Ni₂SnZr [Fm3̄m, no. 225]
functional: r2SCAN0
unit cell dimension a: 6.227 Å
experiment: a = 6.27 Å (MnCu2Al type (Heusler), X-ray powder diffraction)

dolomite (C₂CaMgO₆)
functional: PBE+D3
unit cell dimension a: 4.832 Å
c-axis lattice parameter: 15.977 Å
experiment: a = 4.807, c = 16.002 Å (dolomite, 297 K)

B2 AgMg
functional: revPBE
unit cell dimension a: 3.370 Å
experiment: a = 3.31 Å (β, cP2)

filled skutterudite CeFe4P12 [Im-3]
functional: vdW-DF2
magnetic moment per atom: 0.00 μB/atom

NaS₂Yb [R3̄m, no. 166]
functional: optB86b-vdW
local spin moment on Yb: 0.50 Bohr magnetons

Ni2VGa [Fm-3m]
functional: r2SCAN+D4
unit cell dimension a: 5.724 Å
experiment: a = 5.806 Å (diffraction)

InP
functional: BEEF-vdW
formation energy per atom: -0.23 eV per atom
experiment: formation enthalpy = -88.7 kJ/mol (298 K)

Be [P6₃/mmc, no. 194]
functional: vdW-DF3-opt2
unit cell dimension a: 2.257 Å
c-axis lattice parameter: 3.546 Å
experiment: a = 2.286, c = 3.583 Å (hcp, 291 K)

Cu2CdSiS4 [Pmn21]
functional: r2SCAN+D4
V/N: 18.9 Å³ per atom
experiment: volume = 19.24 Å³/atom (diffraction)

Yb2Ni12P7 [P-6]
functional: DFT (r2SCAN)
longitudinal sound speed: 5.71 km s⁻¹
S-wave velocity V_S: 2.89 km s⁻¹
characteristic Debye temperature Θ: 419 K

AlNi₂Zr [Fm3̄m, no. 225]
functional: HSEsol
local spin moment on Ni: 0.37 Bohr magnetons

GaP
functional: BLYP
bulk modulus B_0: 65 GPa
experiment: bulk modulus = 88.7 GPa (zincblende)

cubic Laves phase Al₂Gd
functional: hybrid DFT (HSE06)
isotropic shear modulus: 66.4 GPa
isotropic Young's modulus: 156 GPa
aggregate Poisson's ratio: 0.178
C11: 177 GPa
C12: 32.8 GPa
C13: 32.8 GPa
experiment: C11 = 169.3 GPa (4 K, measured elastic constants), C12 = 34.92 GPa (4 K, measured elastic constants)

CdGe₂Na₂S₆ [Cc, no. 9]
functional: DFT (r2SCAN)
calculated band-gap energy: 2.77 eV

CsCl-type AlRu
functional: LAK
C33: 326 GPa
C44: 124 GPa
C66: 124 GPa

zircon-type BiO₄V, r2SCAN-optimized structure
functional: RPA
remark: Reuss's bound; only a stand-in for this quantity
bulk modulus B_0: 127 GPa
experiment: BiO4V (C2/c): bulk modulus = 150 GPa